Calculated properties

Formula	Space group	System	Functional	Remark	Result	experimental value
ordered InGaS1.5Te1.5	-	substitutional selenium impurity at the sulfur site (Se(S)) (site 1 of 3) in a sheet, 1 in 6	HSE06 hybrid DFT	-	theoretical width of the largest electronic gap close to EF 0.839 eV; theoretical HOMO-LUMO gap 0.839 eV	-
ordered W0.75Mo0.25Se1.25Te0.75	P1	substitutional antimony impurity at the tellurium site (Sb(Te)) (next to 3 W), 1 in 12	rVV10	doubtful: it relaxed to a cell whose proportions differ from the given one's by over 8%	theoretical width of the largest electronic gap close to EF 0.747 eV; theoretical HOMO-LUMO gap 0.000 eV	-
WMoSe4	P-6m2	neutral Mo interstitial, 24-atom cell	HSE06 hybrid DFT	doubtful	theoretical width of the largest electronic gap close to EF 0.225 eV; total spin magnetic moment of the cell 0.500 Bohr magnetons; largest single-site spin moment (m_max) 0.516 Bohr magnetons	Mo0.5W0.5Se2 (monolayer, P63/mmc): optical gap = 1.57 eV (monolayer, 300 K, photoluminescence)
SrPd2S4	P21/m	neutral strontium-site vacancy (V(Sr)), 28-atom cell	DFT (PBEsol)	-	theoretical width of the largest electronic gap close to EF 0.713 eV; theoretical HOMO-LUMO gap 0.000 eV	-
Eu2SiS4	P21/m	-	r2SCANh	-	theoretical width of the largest electronic gap close to EF 1.393 eV; theoretical HOMO-LUMO gap 1.393 eV; largest single-site spin moment (m_max) 6.949 Bohr magnetons	-
Ga6P4AsSb	P3m1	-	HSE06 hybrid DFT	-	theoretical width of the largest electronic gap close to EF 0.600 eV; theoretical HOMO-LUMO gap 0.600 eV	-
CdSnO2	P21/m	substitutional antimony impurity at the tin site (Sb(Sn)) (site 1 of 2), 1 in 8	r2SCAN+D3(BJ)	-	theoretical width of the largest electronic gap close to EF 1.133 eV; theoretical HOMO-LUMO gap 0.000 eV	-
tetragonal SiS2	-	-	HSE06 hybrid DFT	-	theoretical width of the largest electronic gap close to EF 4.297 eV; theoretical HOMO-LUMO gap 4.297 eV	-
LiNbO3-type MgTiO3	-	substitutional molybdenum impurity at the titanium site (Mo(Ti)), 1 in 8	HSE06 hybrid DFT	-	theoretical width of the largest electronic gap close to EF 2.427 eV; theoretical HOMO-LUMO gap 1.711 eV; total spin magnetic moment of the cell 2 Bohr magnetons; largest single-site spin moment (m_max) 1.628 Bohr magnetons	undoped MgTiO3 (geikielite, R-3): band gap = 3.7 eV
Ga8TeSe5S2	P3m1	neutral S-on-Ga antisite (site 7 of 8), 48-atom cell	r2SCAN+D3(BJ)	-	theoretical width of the largest electronic gap close to EF 0.733 eV; theoretical HOMO-LUMO gap 0.000 eV	-
YScAs2O8	I-4m2	neutral As vacancy (site 1 of 2), 36-atom cell	r2SCAN meta-GGA	-	theoretical width of the largest electronic gap close to EF 2.495 eV; theoretical HOMO-LUMO gap 0.000 eV	-
RbCl2F	Cm	-	vdW-DF-C09	-	theoretical width of the largest electronic gap close to EF 2.774 eV; theoretical HOMO-LUMO gap 2.774 eV	-
sodalite-type Cd4Al6O12Te	-	neutral aluminum-on-cadmium antisite (Al(Cd)), 46-atom cell	DFT (PBEsol)	-	theoretical width of the largest electronic gap close to EF 2.334 eV; theoretical HOMO-LUMO gap 0.000 eV	-
stannite Cu2ZnGeSe4	I-42m	Te substituting for Cu, 1 in 10	HSE06 hybrid DFT	-	theoretical width of the largest electronic gap close to EF 0.254 eV; theoretical HOMO-LUMO gap 0.000 eV	undoped Cu2ZnGeSe4 (I-4): band gap = 1.38 eV (powder, diffuse reflectance)
Gd2ZnO4	C2/m	substitutional lithium impurity at the zinc site (Li(Zn)), 1 in 4	HSE06 hybrid DFT	-	theoretical width of the largest electronic gap close to EF 2.868 eV; theoretical HOMO-LUMO gap 1.754 eV; total spin magnetic moment of the cell 55 Bohr magnetons; largest single-site spin moment (m_max) 6.927 Bohr magnetons	-
α-V2O5	Pmmn	substitutional selenium impurity at the oxygen site (Se(O)) (1-fold site), 1 in 20	PBE0-1/3	-	theoretical width of the largest electronic gap close to EF 3.400 eV; theoretical HOMO-LUMO gap 3.400 eV	V2O5 (Pmmn): band gap = 2.17 eV (n-type, bulk oxide)
CsRbCa2Bi2	P4mm	neutral Ca vacancy, 24-atom cell	DFT-LDA	doubtful: the moment doesn't fit the electron count, so bands are partly filled on this k-mesh	theoretical width of the largest electronic gap close to EF 0.519 eV; theoretical HOMO-LUMO gap 0.000 eV	-
KZrSe2F	P21/m	substitutional sulfur impurity at the selenium site (S(Se)) (5-fold site), 1 in 16	DFT (PBEsol)	-	theoretical width of the largest electronic gap close to EF 1.046 eV; theoretical HOMO-LUMO gap 1.046 eV	-
RbBaHgBi	F-43m	neutral barium-on-rubidium antisite (Ba(Rb)), 32-atom cell	r2SCAN meta-GGA	-	theoretical width of the largest electronic gap close to EF 0.897 eV; theoretical HOMO-LUMO gap 0.000 eV	-
Cs2PoAt6	Fm-3m	Al substituting for Po, 1 in 4	SCAN+rVV10	doubtful: the moment doesn't fit the electron count, so bands are partly filled on this k-mesh	theoretical width of the largest electronic gap close to EF 0.782 eV; theoretical HOMO-LUMO gap 0.000 eV	-
stannite Cu2CdSnS4	I-42m	-	r2SCAN meta-GGA	-	theoretical width of the largest electronic gap close to EF 0.451 eV; theoretical HOMO-LUMO gap 0.312 eV	band gap = 1.38 eV (tetragonal)
CaGa4O7	C2/c	Re substituting for Ga (site 2 of 2), 1 in 8	r2SCAN meta-GGA	-	theoretical width of the largest electronic gap close to EF 2.001 eV; theoretical HOMO-LUMO gap 0.884 eV	-
NbVO5	Pnma	substitutional ruthenium impurity at the niobium site (Ru(Nb)), 1 in 4	r2SCAN+D3(BJ)-ATM	-	theoretical width of the largest electronic gap close to EF 0.598 eV; theoretical HOMO-LUMO gap 0.598 eV	-
MgSnSb2	I-42d	-	HSE06 hybrid DFT	-	theoretical width of the largest electronic gap close to EF 1.053 eV; theoretical HOMO-LUMO gap 1.053 eV	-